Simulation summary

compound  space group  case  functional  remark  result  observed
MgIr2Sn2(10-10) slab  #164  11.6 Å thin film  DFT-HSE06  -  average DOS within approximately ±0.2 eV of the Fermi level 0.364 states/eV per atom  -
UHg2  P6/mmm  -  PBEsol+SOC  -  average DOS within approximately ±0.2 eV of the Fermi level 1.594 states/eV per atom; largest local magnetic moment (spin contribution) 2.657 μ_B; magnitude of the largest atomic orbital magnetic moment 1.746 μ_B  -
HfMn2P2(100) slab  #139  7.6 Å thin film  TM  doubtful  average DOS within approximately ±0.2 eV of the Fermi level 0.802 states/eV per atom; spin polarization ratio near the Fermi energy -17.46 %; largest local magnetic moment (spin contribution) 2.871 μ_B  -
In2Cu2Sn  #15  -  DFT-PBEsol  -  average DOS within approximately ±0.2 eV of the Fermi level 0.340 states/eV per atom; Voigt–Reuss–Hill shear modulus 28.29 GPa; aggregate Young's modulus Y (VRH) 75.49 GPa; VRH Poisson's ratio 0.334; longitudinal wave velocity of the polycrystalline aggregate 3.764 km s⁻¹; vt (polycrystal) 1.877 km s⁻¹  -
Hf2Se  -  slab model of the (0001) surface, with a thickness of about 12 Å  r2SCAN+SOC  -  average DOS within approximately ±0.2 eV of the Fermi level 1.233 states/eV per atom  -
NiGe(10-10) slab  #191  5.7 Å thin film  DFT (LDA)  doubtful: the k-mesh, or the interpolation on it, may be too coarse  average DOS within approximately ±0.2 eV of the Fermi level 0.635 states/eV per atom  -
Pd3AuBi6Sb2(0001) slab  #148  4.0 Å thin film  MS-B86bl  doubtful: the cells may differ in a second way, such as a distortion that only some of them made, so their differences needn't come from the stated change  average DOS within approximately ±0.2 eV of the Fermi level 0.445 states/eV per atom  -
BaEu2NiO5(100) slab  #71  7.5 Å thin film  DFT-PBEsol  -  average DOS within approximately ±0.2 eV of the Fermi level 1.619 states/eV per atom; spin polarization ratio near the Fermi energy 99.98 %; largest local magnetic moment (spin contribution) 6.323 μ_B  -
CaRhBi  Pnma  (010) surface, 9.3 Å film  TM  -  average DOS within approximately ±0.2 eV of the Fermi level 0.702 states/eV per atom  -
ScHf2Zr4(11-20) slab  #166  7.9 Å thin film  DFT-PBEsol  -  average DOS within approximately ±0.2 eV of the Fermi level 1.192 states/eV per atom  -
Au3Cu2(001) slab  #71  22.5 Å thin film  DFT-PBEsol  -  average DOS within approximately ±0.2 eV of the Fermi level 0.298 states/eV per atom  -
TiCrIrZn(110) slab  #216  10.7 Å thin film  DFT-PBEsol  -  average DOS within approximately ±0.2 eV of the Fermi level 0.667 states/eV per atom; spin polarization ratio near the Fermi energy -13.17 %; largest local magnetic moment (spin contribution) 3.096 μ_B  -
AlB2-type CrB2  -  -  BLYP  -  average DOS within approximately ±0.2 eV of the Fermi level 0.889 states/eV per atom; average vF 2.543 10⁵ m/s; spin polarization ratio near the Fermi energy 54.76 %; largest local magnetic moment (spin contribution) 0.870 μ_B  ordered moment 0.5 μB (for Cr, in a cycloidal order, by neutron scattering, on a very thin sample)
Nb2S(100) slab  #129  8.3 Å thin film  DFT (LDA)  -  average DOS within approximately ±0.2 eV of the Fermi level 0.675 states/eV per atom  -
TiPd4  I4/m  (110) surface, 8.7 Å film  r2SCAN+SOC  -  average DOS within approximately ±0.2 eV of the Fermi level 0.707 states/eV per atom  -
FeCo2Pt  -  slab model of the (100) surface, with a thickness of about 7 Å  DFT-HSE06  -  average DOS within approximately ±0.2 eV of the Fermi level 0.286 states/eV per atom; spin polarization ratio near the Fermi energy -26.15 %; largest local magnetic moment (spin contribution) 3.476 μ_B  -